Computed values

HSE06 hybrid DFT predicts that fluorite CdF2 in Fm-3m has a calculated band gap of 5.12 eV. As measured, CdF2 (Fm-3m) has a band gap of 8.0 eV (approximate). rVV10 predicts that orthorhombic ZnSb in Pbca has an isotropic shear modulus of 26.8 GPa, an isotropic Young's modulus of 67.2 GPa, an isotropic Poisson's ratio of 0.256, an elastic constant C11 of 74.5 GPa, an elastic constant C12 of 28.8 GPa and an elastic constant C13 of 30.1 GPa. Measurements on ZnSb (Pbca) find a shear modulus of 30.6 GPa (polycrystal, 295 K, from ultrasonic speeds and density), a Young's modulus of 80.6 GPa (single crystal, 300 K, Hill average of ultrasonic elastic constants) and a Poisson's ratio of 0.253 (single crystal, 300 K, Hill average of ultrasonic elastic constants).